Simulation summary

## AlVAs2I2 (Cm)
vdW-DF-cx results
net magnetization: 0.14 μ_B/atom

## FePdB2 (Amm2), +2.4% biaxial strain in the (001) plane
GGA-PBE results
net magnetization: 0.36 μ_B/atom

## VO2, two-dimensional (2D) nanosheet
GGA-PBEsol results
net magnetization: 0.20 μ_B/atom

## Cr2YLaO6 (R3), at 7.5 GPa
GGA-PBEsol results
net magnetization: 0.00 μ_B/atom

## WCuBa2O6 (Fm-3m), [110]–[001] shear strain: +3.6%
DFT-LDA results
net magnetization: 0.00 μ_B/atom

## Sn3VS8 (P2/m), +0.75% [100] uniaxial strain
DFT-LDA results
net magnetization: 0.06 μ_B/atom

## SrRuO3 (I4/mcm)
rVV10 results
net magnetization: 0.38 μ_B/atom
measured: SrRuO3 (orthorhombic distorted perovskite (GdFeO3 type), Pnma): saturation moment per atom 0.28 μB (high-field magnetization)

## VMoSSe3 (P3m1), biaxial ε_∥ = +1%, (0001) plane
PBE+D3(BJ) results
net magnetization: 0.13 μ_B/atom

## Al2TiLa3O9 (Cmmm), biaxial ε_∥ = -0.8%, (001) plane
GGA-PBEsol results
net magnetization: 0.06 μ_B/atom

## ZrHfCr2N4 (P2/m), constrained to the Cr2HfTiN4 lattice
r2SCAN meta-GGA results
net magnetization: 0.51 μ_B/atom

## VNiSbO6 (Cc)
HSE06 hybrid DFT results
remark: not the ground state
net magnetization: 0.22 μ_B/atom

## PbAgGd (P63/mmc)
GGA-PBE results
net magnetization: 2.44 μ_B/atom

## Pd2Pt3Co5 (P2/m), magnetic moments reversed on every other (010) plane
LDA (VWN) results
net magnetization: 0.00 μ_B/atom

## Ba3Cr2O7 (Cmce)
PBE+U results
net magnetization: 0.00 μ_B/atom

## Fe2MoB4 (Immm), +0.75% [001] uniaxial strain
LDA (VWN) results
net magnetization: 0.19 μ_B/atom

## Cs2RuCl6 (Fm-3m)
GGA-PBEsol results
net magnetization: 0.22 μ_B/atom